Crystal & Space group & System & experimental value & Functional & Mean atomic volume [Å³ per atom] \\
\hline
Ti$_3$CN$_2$ & #11 & - & - & PET-OMat-S (machine-learned potential) & 9.8 \\
platinum disulfide (PtS$_2$) & #164 & - & volume = 18.26 Å³/atom (diffraction) & DFT-LDA & 16.5 \\
TaWS$_3$Se & #156 & - & - & PBE+D3(BJ) & 18.7 \\
NaCl-type rubidium hydride & - & biaxial ε$_∥$ = +0.75%, (001) plane & unstrained RbH (Fm-3m): volume = 27.50 Å³/atom (diffraction) & PET-MAD-S 1.6 (machine-learned potential) & 27.1 \\
ZnHgTe2 & P-4m2 & +1.5% biaxial strain in the (001) plane & - & WC & 31.3 \\
GeBi2S2Te2 & I-4m2 & - & - & r2SCAN meta-GGA & 29.9 \\
ilmenite-type magnesium metastannate & - & +0.75% uniaxial strain parallel to [0001] & - & DFT (PBEsol) & 11.4 \\
orthorhombic tridymite (silica) & #20 & +0.75% uniaxial strain parallel to [100] & unstrained SiO2 (C2221): volume = 15.08 Å³/atom (diffraction) & DFT (PBEsol) & 15.6 \\